## PbCdS2 [P3m1]
DFT-r2SCAN results
atomic volume: 30.0 Å3/atom

## FeB-type YNi
PET-OMat-S (machine-learned potential) results
atomic volume: 20.2 Å3/atom
measured: volume = 20.34 Å³/atom (diffraction)

## Mn2STe [Pm], -0.75% uniaxial strain along [100]
PET-OMat-S (machine-learned potential) results
remark: doubtful: it relaxed to a cell whose proportions differ from the given one's by over 8%
atomic volume: 26.3 Å3/atom

## ScGa3N4 [P-6m2], at 4.5 GPa
DFT-PBE results
atomic volume: 11.6 Å3/atom